Calculated properties

Task: estimate the EAM (force field) result for Ta3Ni (space group P4/mmm).
Answer: single-crystal elastic constant C44 76.66 GPa, Poisson's ratio νH in the Hill approximation 0.353, longitudinal acoustic velocity (polycrystalline average) 3.791 km s⁻¹, shear sound speed (polycrystalline) 1.807 km s⁻¹ and Debye temperature ΘD from the average sound velocity 239.9 K

Q: What does DSH give for ScBrI2 (space group C2/m)?
A: The computed electronic band gap is 3.28 eV.

Task: estimate the rMS-RPBEl result for ZrCu2Zn (space group Fm-3m).
Answer: formation energy from the elements -0.26 eV/atom

Task: estimate the PBEsol result for Rb2SeO2F4 (space group I4/mmm) (remark: without LO-TO splitting).
Answer: highest-frequency Γ mode without LO–TO splitting 858 cm^-1

Q: What does HSE06 give for Ba2Sc2P2N (space group I4/mmm)?
A: The density of states within about 0.2 eV of the Fermi energy is 0.386 states/eV per atom.

Q: What does PBEsol give for Y2ScZn (space group P4mm)?
A: The single-crystal elastic constant C13 is 40.28 GPa, the single-crystal elastic constant C33 is 74.03 GPa, the single-crystal elastic constant C44 is 38.01 GPa, the direction-averaged ωp is 2.692 eV, the ħω_p,ab is 2.979 eV and the ħω_p,c is 1.996 eV.

Task: estimate the LMBJ result for Mg3Hf2TiIr3Al3 (space group Imm2).
Answer: computed minimum direct energy gap 1.363 eV

Q: What does GAM give for KGaSi (space group P-6m2) (remark: without LO-TO splitting)?
A: The highest-frequency Γ mode without LO–TO splitting is 370 cm^-1.

Task: estimate the HSE06 result for CdZn2In2O6 (space group R3m) (-1.5% biaxial strain parallel to (11-20)).
Answer: wavenumber of the lowest-lying optical phonon at the Brillouin zone centre (negative if imaginary) 43.91 cm^-1

Task: estimate the EAM (force field) result for Fe2Ni3Pd (space group P4/mmm) (remark: doubtful: it relaxed to a cell whose proportions differ from the given one's by over 8%).
Answer: wavenumber of the lowest-lying optical phonon at the Brillouin zone centre (negative if imaginary) 96.38 cm^-1

Q: What does HSE06 give for ScNbSe4 (space group C2/m)?
A: The computed minimum direct energy gap is 1.194 eV.

Q: What does PBEsol give for ZrTiRuN3 (space group P312) (remark: doubtful)?
A: The intrinsic resistivity at 300 K is 140.3 micro-ohm cm.

Q: What does PBEsol give for M-type LuTaO4 (space group C2/c) (-1.5% strain along [001], no Poisson relaxation)?
A: The wavenumber of the lowest-lying optical phonon at the Brillouin zone centre (negative if imaginary) is 105.4 cm^-1, the average ε∞ is 4.841 and the direction-averaged n(0) is 2.200.
In the lab, unstrained LuTaO4 (M'-type fergusonite, P2/a, P2/c) shows an electronic permittivity of 4.18 (ceramic, 300 K, infrared reflectivity fit).

Q: What does HSE06 give for Zn3In2O6 (space group R3m)?
A: The computed electronic band gap is 2.28 eV.
Measurements on Zn3In2O6 (lamellar, wurtzite-type ZnO slabs interspersed with InO3 lamella, R-3m) find a band gap of 2.6 eV.

Task: estimate the HSE06 result for WVTiC3 (space group P-6).
Answer: mean atomic volume 10.1 Å³ per atom

Q: What does HSE06 give for AgCuCdSiS4 (space group I-4)?
A: The computed minimum direct energy gap is 2.150 eV, the hole effective mass (harmonic mean over directions) is 0.580 m0, the GH is 24.34 GPa, the Hill-averaged Young's modulus is 65.15 GPa, the single-crystal elastic constant C11 is 93.17 GPa and the single-crystal elastic constant C12 is 60.59 GPa.

Task: estimate the MACE-MPA-0 (machine-learned potential) result for V2AuCu (space group P4/mmm) (remark: without LO-TO splitting).
Answer: highest-frequency Γ mode without LO–TO splitting 219 cm^-1

Q: What does PBEsol give for Ba2LaNbO6 (space group I4/m) (+0.8% [100] uniaxial strain)?
A: The wavenumber of the lowest-lying optical phonon at the Brillouin zone centre (negative if imaginary) is -62.02 cm^-1.

Task: estimate the PBEsol result for ZnTe (space group P4_2/mnm).
Answer: average ε∞ 8.344 and direction-averaged n(0) 2.889
Experiment gives ZnTe (cubic, F-43m) an electronic permittivity of 7.3 (300 K). Experiment gives ZnTe (cubic, point group -43m, F-43m) a refractive index of 3.06 (single crystal, at 589 nm).

Task: estimate the HSE06 result for Ti6InBi (space group P-6m2).
Answer: formation energy from the elements -0.14 eV/atom

Task: estimate the SOGGA result for BaCaAg4S4 (space group C2/m) (remark: doubtful: it includes the strain energy of another functional's geometry).
Answer: formation energy from the elements -0.84 eV/atom

Task: estimate the BLYP result for SrZnOS (space group P63mc) (remark: doubtful: it includes the strain energy of another functional's geometry).
Answer: formation energy from the elements -2.05 eV/atom

Q: What does r2SCAN give for GeS2 (space group Pna2_1)?
A: The computed electronic band gap is 2.78 eV.
Experiment gives GeS2 (phase not stated) a band gap of 3.4 eV.

Q: What does PBEsol give for Cs2MgCdAs2 (space group P-4m2) (remark: without LO-TO splitting)?
A: The highest-frequency Γ mode without LO–TO splitting is 255 cm^-1.

Q: What does HSE06 give for HgIn4Sb4S (space group R3m) (+1% [1-100] uniaxial strain)?
A: The computed minimum direct energy gap is 0.154 eV, the energy difference ΔE with respect to the unstrained lattice is 0.439 meV/atom and the stress along the uniaxial loading direction (positive for tension) is 0.404 GPa.

Task: estimate the r2SCAN result for In2CoSn (space group P63/mmc).
Answer: computed electronic band gap 0.00 eV

Task: estimate the PBEsol result for Ga2STe2 (space group Imm2).
Answer: formation energy from the elements -0.39 eV/atom

Task: estimate the LDA result for Pb3SnSeTe3 (space group P4/mmm) (remark: without LO-TO splitting).
Answer: highest-frequency Γ mode without LO–TO splitting 122 cm^-1

Task: estimate the HSE06 result for Ba2Ag (space group P-3m1).
Answer: density of states within about 0.2 eV of the Fermi energy 0.909 states/eV per atom, average electron speed at the Fermi level 4.034 10⁵ m/s, GH 4.40 GPa, Hill-averaged Young's modulus 11.55 GPa, single-crystal elastic constant C11 18.48 GPa and single-crystal elastic constant C12 6.32 GPa

Task: estimate the HSE06 result for Sr4Zn (space group Pm-3m) (fixed Sr4Ag cell).
Answer: computed electronic band gap 0.00 eV

Task: estimate the MACE-MPA-0 (machine-learned potential) result for MnPd5 (space group Cmmm).
Answer: mean atomic volume 15.4 Å³ per atom

Q: What does PBEsol give for MgBe2HgTe4 (space group P-42m) (remark: doubtful)?
A: The low-frequency dielectric constant is 12.0.